DFT-PBEsol gives MnB2 (space group P6/mmm) a bulk modulus B of 260 GPa. In the lab, it shows a bulk modulus of 169.9 GPa (powder, X-ray diffraction in a diamond anvil cell).
DFT-r2SCAN predicts that Sc5Hf3Hg3B12Bi (space group P3m1) has a D_calc of 8.77 g/cm3, an energy relative to competing phases of 99 meV per atom, a cohesive energy of the solid of 5.65 eV per atom and a density of states at the Fermi level of 0.27 per eV per atom.
DFT-r2SCAN gives the (111) surface plane of LiNiBi (space group F-43m) (remark: on the Li side of (111), next to Li and Ni) a final-state energy for H2 dissociation onto adjacent sites (r2SCAN) of -0.72 eV.
DFT-r2SCAN predicts that La2CoAlO6 (space group R-3) has a computed min. direct gap of 1.77 eV.
r2SCAN+rVV10 gives the (110) surface plane of tetragonal inverse spinel Mg2SnO4 a surface formation energy of 1.55 J/m^2.
DFT-r2SCAN gives the (001) surface plane of KLaVO4 (space group P4/nmm) an ionization potential of 1.57 eV.
DFT-r2SCAN predicts that MgAlIO6 (space group P42nm) has an EST (hole) of 0.28 eV and a hole polaron level above the VBM of 1.48 eV.
r2SCAN+rVV10 predicts that Sb3O4F7 (space group P21/m) has a D_calc of 5.26 g/cm3, an energy relative to competing phases of 21 meV per atom and a cohesive energy of the solid of 3.90 eV per atom.
DFT-r2SCAN gives the (100) surface of Rh2Ir2Si3As (space group P21/c) (remark: on (100), O next to As, H to Rh) an Ea(H2O* dissociation, r2SCAN) of 1.49 eV, an activation barrier Ea for dissociative adsorption of H2O(g) calculated with the r2SCAN functional of 1.19 eV, a final-state energy for H2O dissociation onto adjacent sites (r2SCAN) of 0.12 eV and an ETS(H2O dissociation, r²SCAN) of 1.19 eV.
PBEsol, at the ground state's structure predicts that LiYAlPN4 (space group I-4) has an estimated depth of the Ce³⁺ 5d level below the conduction band edge of 0.77 eV.
r2SCAN+rVV10 gives Ce4Bi2O (space group I4/mmm) a volume per atom of 28.4 Å3/atom.
DFT-r2SCAN gives Hf2AlN MAX phase a Wulff-averaged surface energy of 1.94 J/m^2, an area fraction of the dominant facet family in the Wulff shape of 35 %, a flatness of the Wulff construction of 1, a particle elongation (Gibbs–Wulff construction) of 1.32, a Wadell sphericity of the Wulff polyhedron of 0.94 and an E_form (5 nm NP) of -0.928 eV per atom.
r2SCAN+rVV10 predicts that K2Ba3Hf2O5ClF5 (space group P4/nmm) has a minimum splitting between the top two valence bands near the VBM of 0.00 eV, a hole effective mass in the lightest direction of 1.16 m₀, a magnitude of the exchange splitting of the valence band edge of 0.00 eV and a splitting between the top two valence bands at the VBM of 0.00 eV.
DFT-r2SCAN predicts that the (011) surface plane of Ca7Cu8NiO16 (space group Pmm2) (remark: may be polar) has a surface formation energy of 1.09 J/m^2.
DFT-r2SCAN gives TbCrSi (space group Pnma) a D_calc of 6.73 g/cm3, an energy relative to competing phases of 40 meV per atom and a density of states at the Fermi level of 0.12 per eV per atom.
DFT-r2SCAN gives SrCoAl4 (space group Cmcm) a bulk modulus B of 70 GPa.
DFT-r2SCAN gives Pd8AuAl (space group P4/m) (remark: the magnetic order is undecided) a largest local moment of 0.08 Bohr magnetons, a saturation magnetization of 0.04 T, a spin polarization ratio at the Fermi energy (absolute value) of 17 % and a FM stabilisation energy against the most favourable competing order of 0.0 meV per magnetic atom.
r2SCAN+rVV10 gives YCdAsSe (space group P3m1) a D_calc of 5.59 g/cm3, an energy relative to competing phases of 15 meV per atom and a cohesive energy of the solid of 4.13 eV per atom.
r2SCAN+rVV10 predicts that Tl2GeSiTe4 (space group I-42m) has a volume per atom of 31.4 Å3/atom.
DFT-r2SCAN predicts that VNF (space group P4/mmm) has a computed band gap of 0.00 eV.
HSE06+D3 gives Bi2ZnB2O7 (space group P-421m) a formation energy per atom of -1.86 eV per atom.
DFT-r2SCAN gives Bi4B6O15 (space group C2/c) a rigidity modulus of 66 GPa and an elastic modulus (E) of 170 GPa.
DFT-HSE06 predicts that Os3As2S4 (space group P21) has a computed band gap of 1.03 eV.
DFT-r2SCAN gives Ca3Ge2S2 (space group R-3m) a magnetic moment per atom of 0.00 μB/atom.